Calculations on BaSiN2 (space group Cmce) with DFT (LDA) yield an atomic volume of 14.5 A^3/atom. Experimentally, BaSiN2 (Cmce) has a volume of 15.09 Å³/atom (150 K, diffraction).
Calculations on YRh3C (space group Pm-3m) with DFT (r2SCAN) yield an atomic volume of 14.3 A^3/atom.
With DFT (r2SCAN), we obtain for Y2Ru2Te (space group P63/mmc) an atomic volume of 24.5 A^3/atom.
With r2SCAN+rVV10, we obtain for KNaSeS2 (space group Cmc2_1) an atomic volume of 24.4 A^3/atom.
With DFT (r2SCAN), we obtain for Li4MoO5 (space group P-1) an atomic volume of 8.8 A^3/atom. Measurements on Li4MoO5 (P-1) find a volume of 8.91 Å³/atom (diffraction).
With DFT (r2SCAN), we obtain for LaBiOSe2 (space group P4/nmm) an atomic volume of 25.3 A^3/atom.
Calculations on PtGaAl (space group F-43m) with DFT-PBEsol yield an atomic volume of 17.1 A^3/atom.
With DFT-PBEsol, we obtain for LiAlSi (space group P6_3mc) an atomic volume of 16.6 A^3/atom. In the lab, LiAlSi (F-43m) shows a volume of 17.38 Å³/atom (diffraction).
With DFT (r2SCAN), we obtain for ordered Mg0.75Zn0.25O (space group P4/mmm) an atomic volume of 9.4 A^3/atom.
With r2SCAN+D4, we obtain for AgHg2PBr2 (space group I-42d) an atomic volume of 28.5 A^3/atom.
Calculations on PtAlO2 (space group R-3m) with DFT (r2SCAN) yield an atomic volume of 10.4 A^3/atom.
With r2SCAN+rVV10, we obtain for TlVO3 (space group Pbcm) an atomic volume of 16.1 A^3/atom.
With r2SCAN+rVV10, we obtain for Cs3CdI4Cl (space group I4/mcm) an atomic volume of 44.0 A^3/atom.
With DFT (r2SCAN), we obtain for NaAsP2Se6 (space group R3) an atomic volume of 26.6 A^3/atom.
Calculations on K2CdSnS4 (space group Pc) with DFT (r2SCAN) yield an atomic volume of 28.7 A^3/atom.
With hybrid DFT (HSE06), we obtain for ZnThTeO6 (space group P-31c) an atomic volume of 13.1 A^3/atom.